Computed values

| compound | symmetry | system | measured | functional | result |
|---|---|---|---|---|---|
| NaYS₂ (sodium yttrium sulfide) | R3̄m, no. 166 | temperature: 600 K | - | r2SCAN | v_median of heat carriers along the axis of largest κ 2.1 km/s; median phonon scattering time for heat-carrying modes in the direction of best heat conduction 2.7 ps |
| 1T-hafnium diselenide | P3̄m1, no. 164 | - | - | r²SCAN+rVV10 | pressure derivative of the highest mode frequency 2.4 cm-1/GPa; Gruneisen parameter of the highest phonon mode 0.31; minimum mode Grüneisen parameter for frequencies at or above 50 cm-1 0.31; bulk modulus 29 GPa |
| Ga2ZrI6 | R-3 | at 300 K | - | r²SCAN+rVV10 | frequency at 50% cumulative lattice thermal conductivity for 100 nm grains 25 cm-1; frequency at 90% cumulative lattice thermal conductivity for 100 nm grains 69 cm-1 |
| 3R graphite (carbon) | - | - | volume = 8.74 Å³/atom (diffraction) | r²SCAN+rVV10 | volume per atom 8.7 Å³/atom |